{"compound": "NaLiTi2H2F12", "space_group": "P1", "method": "r2SCAN meta-GGA", "modulus of rigidity [GPa]": 13, "tensile modulus [GPa]": 30}
{"compound": "LaScHfO5", "space_group": "No. 139", "method": "r2SCAN meta-GGA", "crystal density [g/cm³]": 5.67, "energy relative to competing phases [meV atom⁻¹]": 140, "atomization energy per atom [eV atom⁻¹]": 7.28}
{"compound": "Y12MnCo4Pb", "space_group": "No. 71", "method": "r2SCAN meta-GGA", "modulus of rigidity [GPa]": 31, "tensile modulus [GPa]": 78}
{"compound": "LuGa3O6", "space_group": "No. 142", "method": "r2SCAN meta-GGA", "crystal density [g/cm³]": 7.20, "energy relative to competing phases [meV atom⁻¹]": 94, "atomization energy per atom [eV atom⁻¹]": 5.45}
{"compound": "Cu3O4", "space_group": "P21", "method": "r²SCAN+U", "crystal density [g/cm³]": 5.49, "energy relative to competing phases [meV atom⁻¹]": 149}
{"compound": "RuSiO4", "space_group": "No. 5", "method": "r2SCAN meta-GGA", "remark": "the magnetic order is undecided", "net magnetization [Bohr magnetons per atom]": 0.03}
{"compound": "NiCoO2", "space_group": "R-3m", "method": "r²SCAN+U", "largest site-resolved magnetic moment [μ_B]": 2.59, "saturation magnetization [T]": 0.31, "E(lowest non-FM order) − E(FM) [meV per magnetic atom]": -86.3}
{"compound": "Ca2PbSnTeSe3", "space_group": "No. 47", "method": "r2SCAN meta-GGA", "atomic volume [Å³ per atom]": 29.0}
{"compound": "TiNi5Ge", "space_group": "Cm", "method": "r2SCAN meta-GGA", "net magnetization [Bohr magnetons per atom]": 0.00}
{"compound": "Be3Al2C3", "space_group": "No. 166", "method": "derived from diffusion Monte Carlo on cohesion (with LDA's fixed nodes) and from the RPA on formation and cohesion (on r²SCAN's orbitals)", "RPA underestimate of E_coh [eV atom⁻¹]": 0.27}
{"compound": "Fe3Rh3Pt2", "space_group": "No. 166", "method": "r2SCAN meta-GGA", "largest site-resolved magnetic moment [μ_B]": 3.31, "saturation magnetization [T]": 1.26, "modulus of the electron spin polarization P(EF) [%]": 28, "E(lowest non-FM order) − E(FM) [meV per magnetic atom]": 50}
{"compound": "La3ZrN4", "space_group": "No. 12", "method": "r2SCAN meta-GGA", "crystal density [g/cm³]": 7.08, "energy relative to competing phases [meV atom⁻¹]": 28, "atomization energy per atom [eV atom⁻¹]": 6.20, "DOS(EF) [per eV per atom]": 0.21}
{"compound": "Mn2FeWO6", "space_group": "No. 1", "method": "r²SCAN+U+rVV10", "calculated smallest valence-to-conduction band separation at the same k-point [eV]": 1.74}
{"compound": "CuCrTiO4", "space_group": "P31m", "method": "r²SCAN+U", "remark": "the magnetic order is undecided", "largest site-resolved magnetic moment [μ_B]": 2.42, "saturation magnetization [T]": 0.05, "E(lowest non-FM order) − E(FM) [meV per magnetic atom]": -23}
{"compound": "Y2C3Sb", "space_group": "P1", "system": "no spin", "method": "r²SCAN+rVV10", "atomic volume [Å³ per atom]": 18.3}
{"compound": "Be3(BO3)(CO3)(OH)", "space_group": "No. 4", "method": "HSE06 hybrid DFT", "formation energy [eV atom⁻¹]": -2.26}
{"compound": "PdAs2S4", "space_group": "No. 14", "method": "PET-MAD, harmonic, on a structure that the potential relaxed and DFT didn't", "MLIP-predicted lowest ω_opt(Γ) (< 0 if imaginary) [1/cm]": 48, "highest Γ-point phonon frequency without LO-TO splitting (machine-learning potential) [1/cm]": 377, "lowest cell-doubling zone-boundary phonon frequency (MLIP, imaginary modes shown as negative) [1/cm]": 15, "most negative phonon frequency (MLIP, 0 if no imaginary modes) [1/cm]": 0, "highest phonon frequency from a machine-learned interatomic potential [1/cm]": 377, "average phonon frequency from a machine-learning interatomic potential [1/cm]": 210}
{"compound": "Sn2RuSe6", "space_group": "No. 12", "method": "r²SCAN+rVV10", "atomic volume [Å³ per atom]": 24.2}
{"compound": "β-zinc diphosphide", "method": "LAK", "atomic volume [Å³ per atom]": 20.4, "measured": "ZnP2 (P43212): volume = 19.82 Å³/atom (diffraction)"}
{"compound": "VSBr", "space_group": "No. 59", "system": "(010) face", "method": "r²SCAN+rVV10", "surface energy σ [J/m2]": 0.14}
{"compound": "MnIr2B", "space_group": "No. 187", "method": "r2SCAN meta-GGA", "modulus of rigidity [GPa]": 139, "tensile modulus [GPa]": 350}
{"compound": "Eu3Cu2Se4", "space_group": "No. 143", "method": "r2SCAN meta-GGA", "crystal density [g/cm³]": 6.60, "energy relative to competing phases [meV atom⁻¹]": 113, "atomization energy per atom [eV atom⁻¹]": 4.24, "DOS(EF) [per eV per atom]": 0.78}
{"compound": "TiMnOsAl", "space_group": "No. 216", "system": "(221) face", "method": "r²SCAN+rVV10", "surface energy σ [J/m2]": 2.56}
{"compound": "V2Ni3Si", "space_group": "No. 194", "method": "r2SCAN meta-GGA", "bulk elastic modulus [GPa]": 215}
{"compound": "CoNi", "space_group": "No. 166", "method": "r2SCAN meta-GGA", "largest site-resolved magnetic moment [μ_B]": 1.95, "saturation magnetization [T]": 1.40, "modulus of the electron spin polarization P(EF) [%]": 75, "E(lowest non-FM order) − E(FM) [meV per magnetic atom]": 14, "measured": "CoNi (alloy, Fm-3m): saturation moment per atom = 1.235 μB (magnetic induction); CoNi (Fm-3m): ordered moment = 1.8 μB (for Co, neutron diffraction)"}
{"compound": "Co3Rh", "space_group": "No. 225", "system": "(331) face", "method": "r2SCAN meta-GGA", "surface energy σ [J/m2]": 2.46}
{"compound": "NaCu3Mg2Ru2O12", "space_group": "No. 201", "method": "r²SCAN+U", "energy relative to competing phases [meV atom⁻¹]": 5}
{"compound": "Be15SiB2C6", "space_group": "P-4m2", "system": "Be on Si's site", "method": "a hydrogen-like model (on r²SCAN's band mass)", "remark": "a hydrogen-like estimate", "energy of the defect's acceptor level (E_VBM = 0) [eV]": 0.03, "depth of the deepest CTL from the closest band edge [eV]": 0.10}
{"compound": "Ba4Sb2Te", "space_group": "No. 122", "system": "light: 638, lifetime: 1, gap: G0W0, bands: semilocal", "method": "a photovoltaic cell's simulation (drift-diffusion, with G0W0's gap and AMSET on r²SCAN's bands)", "laser power converter efficiency at a wavelength of 638 nm [%]": 51.3, "open-circuit voltage under 638 nm laser illumination [V]": 1.31, "Isc per watt of incident laser power at 638 nm [mA/W]": 476, "FF (laser, λ = 638 nm) [%]": 82}
{"compound": "CuBi", "space_group": "No. 166", "method": "optB86b-vdW", "crystal density [g/cm³]": 9.99, "DOS(EF) [per eV per atom]": 0.32}
{"compound": "Mo4Fe4GeSi3", "space_group": "Pmn21", "method": "DFT (PBEsol)", "modulus of rigidity [GPa]": 108, "tensile modulus [GPa]": 284}
{"compound": "LaMgTiN3", "space_group": "Pnma", "method": "r2SCAN meta-GGA", "atomic volume [Å³ per atom]": 14.8}